{"compound": "Al4GeO10Si", "space_group": "Amm2", "method": "r2SCAN+D3(BJ)", "mean high-frequency relative permittivity": 3.060, "directionally averaged long-wavelength refractive index": 1.749}
{"compound": "AlAsGa2P2", "space_group": "Imm2", "system": "+3% (010) biaxial strain, out-of-plane dimension fixed", "method": "DFT-PBEsol", "remark": "doubtful", "mean high-frequency relative permittivity": 11.07, "directionally averaged long-wavelength refractive index": 3.328}
{"compound": "AgCs5I4", "space_group": "I4/mmm", "method": "DFT-PBEsol", "remark": "doubtful: differences from other cells or methods may come from unequal k-meshes, smearings or other settings", "mean high-frequency relative permittivity": 3.225}
{"compound": "RaS2", "space_group": "C2/c", "method": "DFT-PBEsol", "mean high-frequency relative permittivity": 5.237, "directionally averaged long-wavelength refractive index": 2.288}
{"compound": "LaMg2Se6Ta", "space_group": "R-3", "method": "DFT-r2SCAN", "remark": "doubtful", "mean high-frequency relative permittivity": 10.30, "directionally averaged long-wavelength refractive index": 3.210}
{"compound": "F3La3SSe2", "space_group": "R32", "method": "DFT-PBEsol", "remark": "doubtful", "mean high-frequency relative permittivity": 6.396, "directionally averaged long-wavelength refractive index": 2.529}
{"compound": "F4LuS4Sc3", "space_group": "I4mm", "method": "DFT-PBEsol", "remark": "doubtful", "mean high-frequency relative permittivity": 8.094, "directionally averaged long-wavelength refractive index": 2.845}
{"compound": "Cd3Se2Te", "space_group": "Imm2", "method": "HLE16", "mean high-frequency relative permittivity": 5.490, "directionally averaged long-wavelength refractive index": 2.343}
{"compound": "Na2InPS4", "space_group": "I-42m", "method": "DFT-r2SCAN", "mean high-frequency relative permittivity": 4.966, "directionally averaged long-wavelength refractive index": 2.228, "birefringence (ne − no)": 0.150}
{"compound": "NaSbTe2", "space_group": "R3m", "experiment": "NaSbTe2 (alloy, Fm-3m): thermal conductivity = 0.75 W/(m K) (300 K)", "method": "DFT-PBEsol", "remark": "doubtful", "mean high-frequency relative permittivity": 16.42, "average lattice thermal conductivity at 300 K [W/m-K]": 1.246, "κ_lat ⊥ c at 300 K [W/m-K]": 1.488, "c-axis component of the lattice thermal conductivity tensor at 300 K [W/m-K]": 0.762, "direction-averaged lattice contribution to the thermal conductivity at 300 K with every element isotopically pure [W/m-K]": 1.253, "directionally averaged long-wavelength refractive index": 4.052}
{"compound": "Cl4CuIn", "space_group": "I-4", "method": "DFT-PBEsol", "remark": "doubtful", "mean high-frequency relative permittivity": 3.673, "directionally averaged long-wavelength refractive index": 1.916}
{"compound": "AgLaO2", "space_group": "P63/mmc", "method": "EV93", "mean high-frequency relative permittivity": 4.487, "directionally averaged long-wavelength refractive index": 2.118, "birefringence (ne − no)": -0.048}
{"compound": "Al3BiIn4P6", "space_group": "Cm", "method": "r2SCAN+D3(BJ)-ATM", "remark": "doubtful", "mean high-frequency relative permittivity": 9.726, "directionally averaged long-wavelength refractive index": 3.119}
{"compound": "CdMgSSe", "space_group": "Pm", "method": "DFT-r2SCAN", "mean high-frequency relative permittivity": 4.835, "directionally averaged long-wavelength refractive index": 2.199}
{"compound": "LiRbS2Zn", "space_group": "C2/c", "system": "+3% isotropic strain within the (100) plane", "method": "r2SCAN+D4", "mean high-frequency relative permittivity": 3.998, "directionally averaged long-wavelength refractive index": 2.000}
{"compound": "Ba4BrFN2", "space_group": "R-3m", "method": "DFT-r2SCAN", "remark": "doubtful", "mean high-frequency relative permittivity": 4.918, "directionally averaged long-wavelength refractive index": 2.218}
{"compound": "In2AlP2As", "space_group": "Cm", "method": "DFT-PBEsol", "remark": "doubtful", "mean high-frequency relative permittivity": 10.91, "directionally averaged long-wavelength refractive index": 3.303}
{"compound": "HgMgSeTe3Zn2", "space_group": "Cm", "method": "DFT-PBEsol", "remark": "doubtful", "mean high-frequency relative permittivity": 8.874, "directionally averaged long-wavelength refractive index": 2.979}
{"compound": "Ga4AlP4As", "space_group": "Imm2", "system": "-1.6% biaxial strain in the (010) plane", "method": "DFT-PBEsol", "remark": "doubtful", "mean high-frequency relative permittivity": 10.48, "directionally averaged long-wavelength refractive index": 3.237}
{"compound": "InN4ScY2", "space_group": "Cmmm", "system": "under 8 GPa pressure", "method": "DFT-r2SCAN", "remark": "doubtful", "mean high-frequency relative permittivity": 8.465, "directionally averaged long-wavelength refractive index": 2.909}
{"compound": "Br2CdLa2O4Pb", "space_group": "Amm2", "method": "SG4", "mean high-frequency relative permittivity": 4.702, "directionally averaged long-wavelength refractive index": 2.168}
{"compound": "Al2InP3", "space_group": "Cc", "method": "r2SCAN+D3(BJ)-ATM", "mean high-frequency relative permittivity": 8.012, "directionally averaged long-wavelength refractive index": 2.831}
{"compound": "BrCsHRb", "space_group": "R3m", "method": "DFT-PBEsol", "mean high-frequency relative permittivity": 2.830, "directionally averaged long-wavelength refractive index": 1.682, "birefringence (ne − no)": 0.012}
{"compound": "AcSeCl", "space_group": "F-43m", "method": "EV93", "mean high-frequency relative permittivity": 4.592, "directionally averaged long-wavelength refractive index": 2.143, "birefringence (ne − no)": 0.000}
{"compound": "KO4Rb2Tc", "space_group": "I-4", "method": "HLE16", "remark": "doubtful", "mean high-frequency relative permittivity": 2.609, "directionally averaged long-wavelength refractive index": 1.615}
{"compound": "ordered MgSe0.5Te0.5", "space_group": "P4/mmm", "method": "DFT-PBEsol", "remark": "doubtful", "mean high-frequency relative permittivity": 7.780, "directionally averaged long-wavelength refractive index": 2.789}
{"compound": "Cl2CuK", "space_group": "R-3m", "method": "DFT-PBEsol", "mean high-frequency relative permittivity": 2.322, "directionally averaged long-wavelength refractive index": 1.524, "birefringence (ne − no)": 0.151}
{"compound": "Al3GaS3Se3", "space_group": "R3", "method": "DFT-PBEsol", "remark": "doubtful", "mean high-frequency relative permittivity": 9.504, "directionally averaged long-wavelength refractive index": 3.083}
{"compound": "AlGa2P2Sb", "space_group": "Cm", "system": "-2% isotropic strain within the (100) plane", "method": "DFT-r2SCAN", "remark": "doubtful", "mean high-frequency relative permittivity": 10.07, "directionally averaged long-wavelength refractive index": 3.173}
{"compound": "GaO", "space_group": "Imm2", "method": "DFT-r2SCAN", "mean high-frequency relative permittivity": 4.105, "directionally averaged long-wavelength refractive index": 2.026}
{"compound": "AsAuCs2", "space_group": "Cmcm", "system": "under 8 GPa pressure", "method": "DFT-r2SCAN", "remark": "doubtful", "mean high-frequency relative permittivity": 8.456, "directionally averaged long-wavelength refractive index": 2.908}
{"compound": "AsO4Sc", "space_group": "Pbcn", "method": "DFT-PBEsol", "mean high-frequency relative permittivity": 4.663, "directionally averaged long-wavelength refractive index": 2.159}